Crystal, Space group, Case, Theory, Result, expt.
UBe2Si2, C2/m, -, r2SCAN, density 6.49 g/cm³; energy above competing phases 142 meV/atom; cohesive energy 4.60 eV/atom, -
Fe3Al, Pm-3n, -, PBE, energy of formation -0.14 eV per atom, Fe3Al (Fm-3m): formation enthalpy = -78 kJ/mol (assessed experimental data)
NbSnSb, Fmmm, -, r2SCAN, density 8.34 g/cm³; energy above competing phases 36 meV/atom; cohesive energy 4.28 eV/atom; states at Fermi level 0.31 per eV per atom, -
potassium orthogermanate, C2/c, -, PBE, energy of formation -1.65 eV per atom, -
Li4Al6O9, P3m1, no spin, r2SCAN, volume 8.7 Å³ per atom, -
sodium bismuthide, P6_3/mmc, -, r²SCAN+rVV10, volume 28.9 Å³ per atom, -
thallium gallium telluride, I4/mcm, -, HSEsol, calculated least direct gap 0.76 eV; density 7.36 g/cm³; energy above competing phases -74 meV/atom, -
LiMnRuCl6, P312, -, r²SCAN+U+rVV10, density 3.23 g/cm³, -